First-principles data

Ga5NP3As [R3m] | r²SCAN (remark: without LO-TO splitting) | ω_max(Γ): 593 cm^-1
CrMo2Ru6Si3 [Immm] | HSE06 (remark: doubtful: the cell isn't fully relaxed) | heat of formation: -0.39 eV atom⁻¹
Sn6Se2TeS3 [C2] | LDA (remark: doubtful: it includes the strain energy of another functional's geometry) | ΔE_mix vs. Immm Sn3SeTe2 and Immm Sn3SeS2: 24.3 meV per atom
S (sulfur) [C2221] | LDA | volume per atom: 21.9 Å³ per atom; vs experiment: S (Fddd): volume = 25.78 Å³/atom (diffraction)
ordered SrS0.5Se0.5 [R-3m] | DD-RSH-CAM | computed smallest direct gap: 4.352 eV
BAl2P2Sb [P3m1] | PET-MAD-S 1.6 (machine-learned potential) | lowest optical phonon frequency at Γ (imaginary shown as negative): 83.28 cm^-1 | average lattice thermal conductivity at room temperature: 61.97 W/m·K | κ_lat ⊥ c at room temperature: 74.27 W/m·K | phonon thermal conductivity along the c-axis at room temperature: 37.38 W/m·K | average κ_L at room temperature (isotopically pure): 63.51 W/m·K
Ti6Nb2VZn3 [Cmmm], +2.4% biaxial strain in the (001) plane, other dimensions held | HISS | computed E_gap: 0.00 eV
VRh3 [Pm-3m], -2.4% uniaxial strain along [001] | r²SCAN (remark: without LO-TO splitting) | ω_max(Γ): 243 cm^-1
Ca2AlGa3Te8 [Pm] | GGA-PBEsol | compression modulus: 30 GPa
TaV3Si2C2 [P3m1], on the lattice of TaV3Ga2C2 | GGA-PBEsol | computed E_gap: 0.00 eV
Sc3Ag2Ir [P-3m1] | GGA-PBEsol | volume per atom: 18.1 Å³ per atom
rock-salt MgSe [Fm-3m], -2% uniaxial strain along [111] | PBEsol+D3 | strain energy: 2.898 meV per atom | uniaxial tensile stress (negative in compression): -2.223 GPa